Calculated properties

Task: estimate the hybrid DFT (HSE06) result for Cu5SnSi (space group P4/mmm).
Answer: calculated band gap E_g 0.00 eV

Q: What does DFT (r2SCAN) give for CdO (space group Fm-3m) (+0.8% biaxial strain in the (001) plane)?
A: The strain energy per atom is 1.088 meV/atom, the mean in-plane normal stress in the tension-positive convention is 1.640 GPa and the DOS near E_F (about ±0.2 eV) is 0.053 states/eV per atom.

Task: estimate the DFT-PBEsol result for Ti3GaC2 (space group P63/mmc) (remark: without LO-TO splitting).
Answer: maximum zone-center phonon frequency (no LO-TO splitting) 673 cm-1

Q: What does DFT-PBEsol give for SrZnO2 (space group R-3m) (P = 12 GPa)?
A: The calculated band gap E_g is 2.62 eV.
In the lab, SrZnO2 (Pnma) shows a band gap of 3.95 eV (nanostructure, optical absorption edge).

Task: estimate the hybrid DFT (HSE06) result for CuAl2AsSe2 (space group I-4m2).
Answer: lowest optical-branch frequency at the BZ center (negative for an imaginary mode) 66.55 cm-1

Task: estimate the r²SCAN+rVV10 result for PbMgSSe (space group P63mc) (P = 1 GPa) (remark: without LO-TO splitting).
Answer: maximum zone-center phonon frequency (no LO-TO splitting) 344 cm-1

Task: estimate the DFT (r2SCAN) result for ScPtPd2 (space group P4/mmm) (remark: without LO-TO splitting).
Answer: maximum zone-center phonon frequency (no LO-TO splitting) 213 cm-1

Task: estimate the hybrid DFT (HSE06) result for LiCaAs (space group P4/nmm).
Answer: calculated minimum direct band gap 1.836 eV

Q: What does HSE03 give for Ba2Sb (space group I4/mmm)?
A: The calculated band gap E_g is 0.00 eV.

Task: estimate the r²SCAN+rVV10 result for NbF2Cl2 (space group P2/c) (P = 4.5 GPa).
Answer: lattice parameter a 4.400 Å, b-axis length 7.780 Å, lattice constant c 4.955 Å, density ρ 3.951 g cm⁻³ and average nearest-neighbor distance ⟨d_NN⟩ 2.092 Å

Q: What does hybrid DFT (HSE06) give for Mg4ZnSe5 (space group R3m)?
A: The density ρ is 3.599 g cm⁻³, the average nearest-neighbor distance ⟨d_NN⟩ is 2.542 Å, the lattice parameter a is 4.171 Å, the lattice constant c is 51.21 Å and the mean distance between the selenium site and the 4 closest atoms is 2.557 Å.

Q: What does DD-RSH-CAM give for 2H-WS2 (space group P63/mmc) (+1.2% shear strain between [0001] and [11-20])?
A: The calculated band gap E_g is 1.55 eV.
Measurements on unstrained WS2 (P63/mmc) find a band gap of 1.4 eV (indirect, bulk).

Q: What does hybrid DFT (HSE06) give for Zr5Si (space group R32)?
A: The atomic volume is 21.4 Å3/atom.

Q: What does DFT (r2SCAN) give for CsAsN2 (space group Fd-3m)?
A: The effective mass of electrons is 0.18 m_0.

Q: What does hybrid DFT (HSE06) give for TaTiRu3Co3 (space group P4mm)?
A: The calculated band gap E_g is 0.00 eV.

Q: What does HSE12 give for AuAs (space group Imma)?
A: The calculated band gap E_g is 0.00 eV.